First-principles data

## Cd2HgZnTe4 [P3m1], Sb substituting for Te (next to 3 Hg and 1 Zn), 1 in 16
DFT-PBEsol results
computed gap between filled and empty levels: 0.000 eV

## LiZrTa [P63/mmc], (10-10) surface, 12.4 Å film
DFT-PBE results
work function: 3.32 eV

## argutite (germanium oxide), (100) facet, t_film = 4.5 Å
DFT-PBE results
mean distance to the nearest neighbour: 1.845 Å
distance between the film's outermost nuclei: 4.179 Å
shortest distance between two atoms: 1.842 Å

## TiSiO4 (titanium orthosilicate) [I-4m2]
PW91 results
volume: 10.4 Å³/atom

## BAs (boron monoarsenide), nanosheet
DFT (r2SCAN) results
ionization potential: 5.09 eV

## 4H-BaRuO3 [P63/mmc], neutral Ru vacancy, 40-atom cell
DFT-PBEsol results
mean outward shift of the defect site's first shell of neighbours: 0.138 Å
largest shift of a host atom: 0.403 Å

## alpha-cristobalite SiO2 [P41212], (100) surface, 10.1 Å film
r²SCAN+D4 results
computed smallest direct gap: 2.839 eV
experiment: bulk SiO2 (P42/mnm): optical gap = 8.75 eV (single crystal, 290 K, optical absorption threshold)

## Sn2GeSSe5 [Cm], nanosheet, 1L nanosheet
r²SCAN+D3(BJ) results
cleavage energy: 0.30 J/m2